Simulation summary

According to PET-MAD-S 1.6 (machine-learned potential), Br3ClNa4 (space group Pm-3m) has a volume of 25 Å³/atom.

According to DFT (LDA), BrCl3KNa2Tl (space group Pm) (biaxially strained by -1.5% in the (001) plane) has a computed band gap of 3.3 eV.

At the DFT (LDA) level, HfSnTiW (space group P4mm) (remark: doubtful: it includes the strain energy of another functional's geometry) shows a formation energy of -0.2 eV/atom.

According to MACE-MPA-0 (machine-learned potential), In3Zn2 (space group P-3m1) (remark: doubtful: it relaxed to a cell whose proportions differ from the given one's by over 8%) has a lowest optical phonon at the zone centre (negative if imaginary) of 42.75 cm⁻¹.

At the r2SCAN+rVV10 level, AlInPd4Sc6 (space group I4/mmm) shows a density of states within about 0.4 eV of the Fermi level of 0.625 states/eV per atom.

According to DFT-r2SCAN, HfIn3N4 (space group Pm-3m) has a longitudinal speed of sound in a polycrystal of 5.477 km/s, a transverse speed of sound in a polycrystal of 2.747 km/s and an elastic Debye temperature of 392.6 K.

According to DFT-PBEsol, InScSe2 (space group P6_3/mmc) has a shear modulus (Hill average) of 28.73 GPa, a Young's modulus (Hill average) of 71.53 GPa, an elastic constant C11 of 79.37 GPa, an elastic constant C12 of 25.67 GPa, an elastic constant C13 of 28.68 GPa and an elastic constant C33 of 98.86 GPa.

At the DFT-PBEsol level, Br2Ca4STe (space group P2/m) shows a formation energy of -1.7 eV/atom.

At the WC level, Cs2AuI (space group R-3m) shows a mean electron effective mass of 0.42 m_e.

According to DFT-r2SCAN, antifluorite ORb2 (remark: without LO-TO splitting) has a highest zone-center phonon frequency of 179 cm-1.

Measurements on Cr3Si (Pm-3n) find a volume of 11.81 Å³/atom (diffraction). At the PET-OMAD-S (machine-learned potential) level, Cr3Si (space group Pm-3n) shows a volume of 11 Å³/atom.

At the mBEEF level, AlCuGa (space group F-43m) shows a density of states within about 0.2 eV of the Fermi level of 0.272 states/eV per atom and a mean Fermi velocity of 12.14 10⁵ m/s.

According to DFT-PBEsol, NPtV3 (space group Pm-3m) has a density of states within about 0.2 eV of the Fermi level of 0.891 states/eV per atom, a shear modulus (Hill average) of 138.4 GPa, a Young's modulus (Hill average) of 355.2 GPa, an elastic constant C11 of 484.3 GPa, an elastic constant C12 of 167.2 GPa and an elastic constant C44 of 126.4 GPa.

According to B1WC, Al3InP4 (space group Pmm2) has a volume of 21 Å³/atom.

At the DFT-PBEsol level, Cl2F4ScTl (space group C2/m) (remark: without LO-TO splitting) shows a highest zone-center phonon frequency of 498 cm-1.

At the DFT (LDA) level, Ag2CaIn (space group Fm-3m) shows a density of states within about 0.2 eV of the Fermi level of 0.440 states/eV per atom and a mean Fermi velocity of 8.120 10⁵ m/s.

At the DFT-HSE06 level, FeLa2O6Zn (space group R-3) (at a pressure of 20 GPa) (remark: doubtful) shows a computed band gap of 3.0 eV.

At the DFT-r2SCAN level, F6NiPd (space group R-3) shows a largest spin moment on one atom of 1.703 μB.

At the DFT-PBEsol level, AlAsIn2P2 (space group P3m1) shows a hole mass (harmonic mean over directions) of 0.165 m_e, a shear modulus (Hill average) of 34.23 GPa, a Young's modulus (Hill average) of 88.02 GPa, an elastic constant C11 of 121.3 GPa and an elastic constant C12 of 45.86 GPa.

According to DFT (LDA), BaCd2Cs2O4 (space group C2/m) (remark: doubtful: it includes the strain energy of another functional's geometry) has a formation energy of -1.7 eV/atom.

According to DFT-r2SCAN, C4GeSi4Sn (space group P3m1) has a density of states within about 0.2 eV of the Fermi level of 0.108 states/eV per atom.

At the DFT-HSE06 level, Ga5InN7Sc (space group R3m) shows a volume of 12 Å³/atom.

At the DFT-PBEsol level, As2KPt2 (space group I4/mmm) (same cell size and shape as KCo2As2) shows a resistivity times mean free path, ρλ (along c) of 16.55 10⁻¹⁶ Ω m².

According to DFT-HSE06, Ge2HfO8Zr (space group Cm) has a computed smallest direct gap of 5.846 eV.